First-principles data

Q: What does DFT (PBE) give for silver bismuth disulfide (R3̄m, #166)?
A: The cell volume per atom is 23 Å³ per atom.
When AgBiS2 (P-3m1) is measured, the volume is 22.79 Å³/atom (diffraction).

Task: estimate the DFT (PBEsol) result for Ba3Si2 (P43212).
Answer: cell volume per atom 32 Å³ per atom

Q: What does MACE-MPA-0 (machine-learned potential) give for Y2TaNbO8 (C2) (-0.75% uniaxial strain along [001])?
A: The cell volume per atom is 13 Å³ per atom.

Q: What does Stillinger-Weber (force field) give for ordered HgSe₀.₅Te₀.₅ (R3m, #160) (P = 3 GPa)?
A: The cell volume per atom is 29 Å³ per atom.

Q: What does DFT (PBEsol) give for tantalum cobalt nickel silicide (TaCoNiSi₂) (I4̄m2, #119)?
A: The cell volume per atom is 12 Å³ per atom.

Task: estimate the DFT (PBE) result for intermetallic MnCu₅ (P2/m, #10).
Answer: cell volume per atom 12 Å³ per atom

Q: What does PBE+D3(BJ) give for wurtzite InAs (P63mc)?
A: The cell volume per atom is 29 Å³ per atom.
In experiments on InAs (F-43m), the volume is 27.79 Å³/atom (diffraction).

Task: estimate the vdW-DF-C09 result for magnesium zinc oxide (Mg₂ZnO₃) (Pmmm, #47) (P = 1.5 GPa).
Answer: cell volume per atom 10 Å³ per atom

Q: What does PET-OMat-S (machine-learned potential) give for SnPbSi3Ge5 (P1)?
A: The cell volume per atom is 25 Å³ per atom.

Q: What does DFT (PBEsol) give for titanium vanadium silicide (TiVSi₄) (Amm2, #38)?
A: The cell volume per atom is 13 Å³ per atom.

Q: What does PET-OMat-S (machine-learned potential) give for ordered SnS₀.₅Se₀.₅ (R3̄m, #166) (biaxially strained by -1.5% in the (112̄0) plane)?
A: The cell volume per atom is 26 Å³ per atom.

Q: What does DFT (PBE) give for Mg3P2 (P-3m1) (+0.5% biaxial strain in the (0001) plane)?
A: The cell volume per atom is 20 Å³ per atom.
Experiment gives unstrained Mg3P2 (Pn-3m) a volume of 20.75 Å³/atom (diffraction).

Q: What does MACE-MPA-0 (machine-learned potential) give for CaPbHfTiO₆ (Pm, #6) (P = 3 GPa)?
A: The cell volume per atom is 13 Å³ per atom.

Task: estimate the DFT (PBE) result for rock-salt hafnium mononitride (Fm3̄m, #225).
Answer: cell volume per atom 12 Å³ per atom
Experiment gives it a volume of 11.53 Å³/atom (diffraction).

Q: What does PBE+D3(BJ) give for bismuth monoselenide (P2₁/c, #14)?
A: The cell volume per atom is 30 Å³ per atom.
Experiment gives BiSe (Fm-3m) a volume of 26.87 Å³/atom (diffraction).

Q: What does DFT (PBE) give for ruthenium nickel silicide (RuNiSi) (F4̄3m, #216)?
A: The cell volume per atom is 14 Å³ per atom.

Q: What does MACE-MPA-0 (machine-learned potential) give for BaSrRuTiO₆ (F4̄3m, #216)?
A: The cell volume per atom is 13 Å³ per atom.

Task: estimate the PW91 result for Ti₃Pt₃GeSi₂ (P6̄, #174).
Answer: cell volume per atom 15 Å³ per atom

Task: estimate the DFT (PBEsol) result for yttrium niobate (P2₁, #4).
Answer: cell volume per atom 12 Å³ per atom
Experimentally, YNbO4 (C2/c) has a volume of 12.22 Å³/atom (diffraction).

Q: What does SevenNet-l3i5 (machine-learned potential) give for lanthanum scandium oxide (La₃ScO₆) (P3m1, #156)?
A: The cell volume per atom is 15 Å³ per atom.

Q: What does GFN1-xTB (tight binding) give for B1 lead(II) telluride (biaxially strained by -2% in the (001) plane)?
A: The cell volume per atom is 29 Å³ per atom.
When unstrained PbTe (Fm-3m) is measured, the volume is 33.61 Å³/atom (298 K, diffraction).

Q: What does DFT (PBEsol) give for Heusler LiIrGa₂?
A: The cell volume per atom is 14 Å³ per atom.
Measurements on LiIrGa2 (Fm-3m) find a volume of 13.53 Å³/atom (diffraction).

Q: What does DFT (PBEsol) give for Yb₂SO (P4/mmm, #123) (biaxially strained by -1% in the (001) plane)?
A: The cell volume per atom is 17 Å³ per atom.

Q: What does MEAM (force field) give for D022 VNi3 (I4/mmm) (at 4 GPa)?
A: The cell volume per atom is 12 Å³ per atom.
Experiment gives VNi3 (I4/mmm) at ambient pressure a volume of 11.14 Å³/atom (diffraction).

Q: What does PET-MAD-S 1.6 (machine-learned potential) give for indium aluminum carbide (InAl₃C₃) (P6̄m2, #187)?
A: The cell volume per atom is 14 Å³ per atom.

Q: What does DFT (PBE) give for HfTeO₄ (Cmmm, #65) (remark: doubtful)?
A: The cell volume per atom is 14 Å³ per atom.

Task: estimate the PET-OMAD-S (machine-learned potential) result for lanthanum bismuth aluminum oxide (LaBiAl₂O₆) (R32, #155) (biaxially strained by -1.5% in the (0001) plane).
Answer: cell volume per atom 11 Å³ per atom

Task: estimate the DFT-LDA result for Hf3ZrO8 (P-42m) (+2% uniaxial strain along [001]).
Answer: cell volume per atom 11 Å³ per atom

Task: estimate the rev-vdW-DF2 result for SnGe2Sb2S6 (R3m).
Answer: cell volume per atom 23 Å³ per atom

Q: What does PET-OMAD-S (machine-learned potential) give for ordered Ta₀.₅Nb₀.₅C (P4/mmm, #123)?
A: The cell volume per atom is 11 Å³ per atom.

Task: estimate the SevenNet-0 (machine-learned potential) result for barium indium niobate (Amm2, #38).
Answer: cell volume per atom 15 Å³ per atom

Task: estimate the PET-MAD-S 1.6 (machine-learned potential) result for CdSnSeTe (P4/mmm, #123).
Answer: cell volume per atom 28 Å³ per atom